Calculated properties

When β-Ga2O3 in C2/m (-2.4% biaxial strain in the (100) plane) is calculated with GFN1-xTB (tight binding), the volume is 11.0 Å³ per atom. Measurements on unstrained Ga2O3 (C2/m) find a volume of 10.44 Å³/atom (273 K, diffraction).

When tetragonal YZr₂Au in P4mm is calculated with SCAN, the volume is 23.4 Å³ per atom.

We ran LDA on Y2O2Te in I4/mmm (-0.8% uniaxial strain along [100]) and found that its volume is 18.0 Å³ per atom.

When Si4C3Ge in P-43m (-0.5% biaxial strain in the (001) plane) is calculated with PET-OMAD-S (machine-learned potential), the volume is 12.6 Å³ per atom.

We ran SG4 on tetragonal Si₂C (disilicon carbide) in I-4m2 and found that its volume is 12.7 Å³ per atom.

When cubic antiperovskite Na₃TeH is calculated with r2SCAN, the volume is 20.9 Å³ per atom.

We ran r2SCAN on tetragonal AgLaCuGa₂ in I-4m2 and found that its volume is 19.8 Å³ per atom.

We ran MS-PBEl on ScLaZnIn in F-43m and found that its volume is 25.1 Å³ per atom.